Calculated properties

Sr2CoO2I2, sheet | PBEsol | computed electronic band gap: 0.00 eV
AlBNP (#156), at 5 GPa | GW (G0W0@PBE) | computed electronic band gap: 2.11 eV
Ag2TaNbO6 (R3), +1.2% biaxial strain in the (0001) plane | TPSS | computed electronic band gap: 1.80 eV
SnHfS<sub>3</sub>Se (#156) | HSE06 | computed electronic band gap: 1.30 eV
ordered Ga<sub>1.5</sub>In<sub>0.5</sub>O<sub>3</sub> (#8) | HSE06@PBE | computed electronic band gap: 2.87 eV [observed: Ga1.5In0.5O3 (alloy, monoclinic beta-Ga2O3 type (dominant), C2/m): band gap 4.55 eV (film)]
carbon (C) (#69) | HSE06 | computed electronic band gap: 0.00 eV [observed: C (diamond, Fd-3m): band gap 5.4 eV (300 K)]
rock-salt cesium fluoride, at 1 GPa | PBEsol | computed electronic band gap: 5.49 eV [observed: CsF (rocksalt, Fm-3m) at ambient pressure: band gap 9.9 eV]
ordered Cd<sub>0.75</sub>Zn<sub>0.25</sub>Te (#215) | r²SCAN+D3(BJ) | computed electronic band gap: 1.15 eV